{"formula": "copper(I) tetracyanoborate", "sg": "No. 215", "case": "+1.2% biaxial strain in the (111) plane", "xc": "r2SCAN+D3(BJ)", "ε(0)": 3.3}
{"formula": "InGa3Sb3As", "sg": "Pmm2", "xc": "DFT (PBEsol)", "V/N [Å³ per atom]": 28.4}
{"formula": "Cl6STl2", "sg": "No. 225", "xc": "hybrid DFT (HSE06)", "cell parameter a [Å]": 9.967, "density [g/cc]": 4.384, "average distance from each atom to its closest neighbor [Å]": 2.579, "mean shortest distance from Cl to any other atom [Å]": 2.307}
{"formula": "In5P2Sb3", "sg": "Imm2", "xc": "DFT (PBEsol)", "G_VRH [GPa]": 24.23, "VRH Young's modulus [GPa]": 62.60, "Poisson's ratio (Voigt–Reuss–Hill average)": 0.292, "Vickers hardness (empirical model) [GPa]": 3.659, "polycrystalline P-wave velocity [km/s]": 3.894, "transverse wave speed c_T in a polycrystalline solid [km/s]": 2.111}
{"formula": "Al2GaInN4", "sg": "No. 111", "case": "+2% biaxial strain in the (001) plane", "xc": "PET-OMat-S (machine-learned potential)", "V/N [Å³ per atom]": 12.4}
{"formula": "I4NbO2Ta", "sg": "No. 8", "xc": "rVV10", "formation enthalpy [eV per atom]": -1.63}
{"formula": "Ge2NiZr", "sg": "No. 129", "xc": "DFT (LDA)", "electronic density of states near the Fermi level (within about 0.2 eV) [states/eV per atom]": 0.612}
{"formula": "AlGa5P4Sb2", "sg": "No. 25", "xc": "hybrid DFT (HSE06)", "V/N [Å³ per atom]": 23.0}
{"formula": "hcp zinc metal", "sg": "No. 194", "case": "started as hcp", "measured": "volume 15.21 Å³/atom (diffraction)", "xc": "DFT (PBEsol)", "V/N [Å³ per atom]": 14.1}
{"formula": "AlAsGa3N3", "sg": "No. 6", "xc": "TM", "remark": "doubtful: it includes the strain energy of another functional's geometry", "formation enthalpy [eV per atom]": -0.35}
{"formula": "Ga2GdIr2", "sg": "No. 139", "case": "+2% uniaxial strain along [001], other dimensions held", "xc": "PBEsol+U", "magnetic moment [μB/atom]": 1.45}
{"formula": "GaIn3S2SeTe", "sg": "No. 6", "xc": "DFT (r2SCAN)", "hole effective mass m_h* harmonically averaged over directions [m₀]": 0.897, "highest Gamma-point phonon wavenumber of the calculated cell [cm-1]": 332.0, "alloy formation enthalpy from the Pm parent compounds In3GaTeS3 and In3GaTeSe3 [meV per atom]": -4.491}
{"formula": "GaNbOsSr", "sg": "No. 216", "xc": "LAK", "calculated E_g^dir [eV]": 0.931}
{"formula": "Ag4AuSn", "sg": "No. 5", "case": "-3.6% uniaxial strain along [001]", "xc": "r2SCAN+SOC", "V/N [Å³ per atom]": 18.1}
{"formula": "AgHg2GaTe4", "sg": "I-42m", "case": "+2.4% biaxial strain in the (001) plane", "xc": "HSEsol", "calculated E_g^dir [eV]": 0.488, "E(ε) − E(0) [meV per atom]": 5.261, "avg. in-plane stress (+ = tension) [GPa]": 1.089}
{"formula": "La7Tl", "sg": "Fm-3m", "xc": "DFT (r2SCAN)", "density [g/cc]": 7.161, "average distance from each atom to its closest neighbor [Å]": 3.640, "cell parameter a [Å]": 10.30, "mean bond length between the Tl site and its 12 nearest neighbours [Å]": 3.640}
{"formula": "Mg4Nb2O9", "sg": "P63/m", "xc": "DFT (PBEsol)", "G_VRH [GPa]": 65.16, "VRH Young's modulus [GPa]": 166.9, "single-crystal elastic constant C11 [GPa]": 269.7, "single-crystal elastic constant C12 [GPa]": 116.2, "single-crystal elastic constant C13 [GPa]": 59.48}
{"formula": "Ga4O10Pb3Sr", "sg": "No. 1", "xc": "SevenNet-0 (machine-learned potential)", "lowest optical phonon frequency at Γ (imaginary shown as negative) [cm-1]": 39.03}
{"formula": "S5SeTi3", "sg": "No. 8", "xc": "r2SCAN+D3(BJ)", "formation enthalpy [eV per atom]": -1.54}
{"formula": "ScTiW4", "sg": "F-43m", "xc": "DFT (r2SCAN)", "density [g/cc]": 12.92, "average distance from each atom to its closest neighbor [Å]": 2.810, "cell parameter a [Å]": 7.523, "mean bond length between the W site and its 6 nearest neighbours [Å]": 2.660}
{"formula": "marcasite-type ruthenium dinitride", "case": "at 6 GPa", "xc": "PBEsol+DMFT", "largest persistent d-electron local moment in the paramagnet [μB]": 0.118, "largest instantaneous d-shell magnetic moment [μB]": 1.462, "effective mass enhancement": 1.170}
{"formula": "Au5Tl", "sg": "No. 65", "xc": "DFT (PBEsol)", "bulk modulus [GPa]": 136}
{"formula": "PbPtS6Zr", "sg": "No. 156", "xc": "r2SCAN+rVV10+SOC", "V/N [Å³ per atom]": 21.8}
{"formula": "HgLi4N2", "sg": "No. 166", "xc": "hybrid DFT (HSE06)", "calculated band gap E_g [eV]": 1.16}